Calculated properties

Task: estimate the Boltzmann equation in the hybrid HSE06 result for calcite-type scandium borate (temperature: 300).
Answer: mean lattice thermal conductivity in HSE06 at 300 K 18.5 W/(m K), lattice thermal conductivity in its worst direction at 300 K by the Boltzmann equation in HSE06 17.74 W/(m K), ratio of the best direction's lattice thermal conductivity to the worst's at 300 K by the Boltzmann equation in HSE06 1.06, mean width of the phonons, as a share of their frequency, at 300 K by the Boltzmann equation in HSE06 1.08 % and share of the lattice thermal conductivity that is tunnelling between modes at 300 K by the Boltzmann equation in HSE06 2.17 %
When it is measured, the thermal conductivity is 23 W/(m K) (along c, 300 K, absolute steady-state longitudinal heat flow).

Q: What does r²SCAN give for the (010) surface of GdTaO3 [Amm2] (remark: may be polar)?
A: The surface energy is 1.80 J/m².

Task: estimate the phonons alone in r2SCAN, at 300 K result for Ti4GeB4N [P-6m2, hexagonal].
Answer: mean free path of electrons at 300 K in r2SCAN 4.3 nm

Task: estimate the r²SCAN result for the (331) surface plane of PdRb2 [Fm-3m, cubic].
Answer: surface energy 0.18 J/m²